Computed values

According to DFT (PBEsol), PbSiSb<sub>2</sub> [P3m1] has an atomic volume of 31.8 Å^3/atom.

At the DFT (PBE) level, ZrSnPt<sub>2</sub>S<sub>8</sub> [C2/m] shows an atomic volume of 22.4 Å^3/atom.

At the WC level, Li2CdZnF6 [R3] (+0.8% uniaxial strain along [11-20]) shows an atomic volume of 11.1 Å^3/atom.

At the MACE-MPA-0 (machine-learned potential) level, Pb<sub>2</sub>HfTiO<sub>6</sub> [P4/mmm] (20 GPa) shows an atomic volume of 12.3 Å^3/atom.

At the DFT (PBE) level, ordered Si<sub>0.5</sub>Sn<sub>0.5</sub> [I-4m2] shows an atomic volume of 22.0 Å^3/atom.

According to PET-OMat-S (machine-learned potential), TaMnRuAl [F-43m] has an atomic volume of 14.2 Å^3/atom.

Experimentally, LaAlO3 (Pm-3m) has a volume of 11.08 Å³/atom (diffraction). According to r2SCAN meta-GGA, cubic LaAlO3 [Pm-3m] has an atomic volume of 10.8 Å^3/atom.

According to PBE+SOC, ordered Si<sub>1.5</sub>Ge<sub>0.5</sub>C [P3m1] has an atomic volume of 13.1 Å^3/atom.